HSE06 hybrid DFT predicts that the point defect Au_Cu in CaCu2O4 (I41/a) (1 in every 8 substituted) has a calculated widest gap near the Fermi level of 1.975 eV and a calculated gap between filled and empty levels of 1.975 eV. In experiments on undoped CdGeAs2 (I-42d), the band gap is 0.57 eV. MS2 predicts that the point defect Ru_Ge in chalcopyrite CdGeAs2 (1 in every 8 substituted) has a calculated widest gap near the Fermi level of 0.396 eV and a calculated gap between filled and empty levels of 0.396 eV. HSE06 hybrid DFT predicts that the point defect Al_In in monoclinic InTaO4 (1 in every 8 substituted) has a calculated widest gap near the Fermi level of 5.350 eV and a calculated gap between filled and empty levels of 5.350 eV. DFT-LDA gives BaCaC2O6 (P21/m) a calculated widest gap near the Fermi level of 4.597 eV and a calculated gap between filled and empty levels of 4.597 eV. SG4 predicts that Rb2CaZn2Se4 (C2/m) has a calculated widest gap near the Fermi level of 1.755 eV and a calculated gap between filled and empty levels of 1.755 eV. BEEF-vdW gives GeSi3C3Sn (C2) a calculated widest gap near the Fermi level of 0.426 eV and a calculated gap between filled and empty levels of 0.426 eV. HSE06 hybrid DFT predicts that the point defect Te_Se (site 3 of 3) in Sr4SSe3 (P2/c) (1 in every 12 substituted) has a calculated widest gap near the Fermi level of 3.034 eV and a calculated gap between filled and empty levels of 3.034 eV. r2SCANh gives BaV2P4O14 (P-1) (remark: doubtful) a calculated widest gap near the Fermi level of 2.327 eV. DD-r2SCANH gives the point defect Ge_Sn in SrCaSn2O6 (Pmn21) (1 in every 8 substituted) a calculated widest gap near the Fermi level of 4.909 eV and a calculated gap between filled and empty levels of 4.909 eV. B3PW91 gives Cs3MnH5 (I4/mcm) a calculated widest gap near the Fermi level of 3.631 eV, a calculated gap between filled and empty levels of 3.631 eV and a largest spin moment on one atom of 4.381 μB. PBE0 gives F substituting for O in Ba2MnWO6 (I4/mmm) (1 in 18) (remark: not the ground state) a calculated widest gap near the Fermi level of 1.825 eV, a calculated gap between filled and empty levels of 0.000 eV, a net spin moment of the cell of 14 μB and a largest spin moment on one atom of 4.323 μB. In the lab, Cu2CdSnSe4 (I-42m) shows a band gap of 0.98 eV. HSE06 hybrid DFT gives stannite-type Cu2CdSnSe4 (remark: doubtful) a calculated widest gap near the Fermi level of 0.620 eV. DFT (PBEsol) predicts that the point defect Zr_Ti in Ti2SnO6 (P-31m) (1 in every 6 substituted) has a calculated widest gap near the Fermi level of 1.914 eV and a calculated gap between filled and empty levels of 1.914 eV. r2SCAN+rVV10 predicts that a neutral Ba interstitial in Ba2RuN2 (I4/mmm) (25-atom cell) has a calculated widest gap near the Fermi level of 0.299 eV and a calculated gap between filled and empty levels of 0.000 eV. When MgSe (F-43m) is measured, the band gap is 4.0 eV (zincblende). HSE06 hybrid DFT predicts that zinc-blende MgSe has a calculated widest gap near the Fermi level of 3.627 eV and a calculated gap between filled and empty levels of 3.627 eV. HISS predicts that the point defect V_Co^{0} in a sheet of CoCl3 (supercell of 32 atoms) (remark: doubtful) has a calculated widest gap near the Fermi level of 1.218 eV. r2SCAN meta-GGA predicts that the point defect Ir_Be in orthorhombic BeSiN2 (Pna21) (1 in every 8 substituted) (remark: doubtful) has a calculated widest gap near the Fermi level of 1.917 eV. HSE06 hybrid DFT gives SrCaCr2O8 (I-4m2) a calculated widest gap near the Fermi level of 3.928 eV and a calculated gap between filled and empty levels of 3.928 eV. M06-SX gives InAl5As6 (C2) a calculated widest gap near the Fermi level of 2.180 eV and a calculated gap between filled and empty levels of 2.180 eV. HSE06 hybrid DFT predicts that Ag substituting for Zn (site 1 of 3) in Mg2Zn5O7 (C2/m) (1 in 15) (remark: doubtful) has a calculated widest gap near the Fermi level of 1.720 eV. As measured, undoped ZnS (4H, P63mc) has a band gap of 3.85 eV. DFT (PBEsol) gives the point defect Nb_Zn (site 2 of 2) in 4H-ZnS (1 in every 16 substituted) a calculated widest gap near the Fermi level of 1.485 eV and a calculated gap between filled and empty levels of 0.000 eV. In the lab, undoped Si3N4 (amorphous) shows a band gap of 5.0 eV (approximate value). r2SCAN meta-GGA gives the point defect Ag_Si in beta-Si3N4 (P63/m) (1 in every 18 substituted) a calculated widest gap near the Fermi level of 3.918 eV and a calculated gap between filled and empty levels of 0.251 eV. HSE06 hybrid DFT predicts that As substituting for Sb in Cs2AuSb (Cmcm) (1 in 8) has a calculated widest gap near the Fermi level of 1.673 eV and a calculated gap between filled and empty levels of 1.673 eV. r2SCAN+rVV10 predicts that the point defect V_O^{0} (site 6 of 9) in La2Y2Sc2O9 (Cm) (supercell of 30 atoms) has a calculated widest gap near the Fermi level of 2.814 eV and a calculated gap between filled and empty levels of 1.025 eV. Measurements on undoped ZnTe (F-43m) find a band gap of 2.26 eV. vdW-DF gives the point defect Cd_Zn in ZnTe (Cd doping level: 3.7%) a calculated widest gap near the Fermi level of 1.298 eV and a calculated gap between filled and empty levels of 1.298 eV. revM06 gives K3Ir2O6 (R-3) (remark: doubtful) a calculated widest gap near the Fermi level of 2.229 eV and a calculated gap between filled and empty levels of 2.229 eV. DSH gives Na2LiTaS4 (P-42m) a calculated widest gap near the Fermi level of 6.133 eV and a calculated gap between filled and empty levels of 6.133 eV. When undoped Al4C3 (R-3m) is measured, the band gap is 2.0 eV (approximate value). r2SCAN+D3(BJ) gives the point defect Na_Al (1-fold site) in rhombohedral Al4C3 (R-3m) (Na doping level: 25%) a calculated widest gap near the Fermi level of 2.704 eV and a calculated gap between filled and empty levels of 0.000 eV. HISS predicts that KNbO3 (Amm2) has a calculated widest gap near the Fermi level of 4.114 eV and a calculated gap between filled and empty levels of 4.114 eV. HSE06 hybrid DFT gives Sn2PtS2Se4 (P3m1) a calculated widest gap near the Fermi level of 0.761 eV and a calculated gap between filled and empty levels of 0.761 eV. HSE12+SOC predicts that a neutral Sn-on-Ge antisite (next to 4 Si) in Si3Ge2Sn (Pmm2) (24-atom cell) has a calculated widest gap near the Fermi level of 0.674 eV and a calculated gap between filled and empty levels of 0.674 eV. AM05 gives the point defect Na_Ca in brownmillerite-type Ca2Al2O5 (1 in every 8 substituted) (remark: doubtful: the moment doesn't fit the electron count, so bands are partly filled on this k-mesh) a calculated widest gap near the Fermi level of 3.858 eV and a calculated gap between filled and empty levels of 0.000 eV.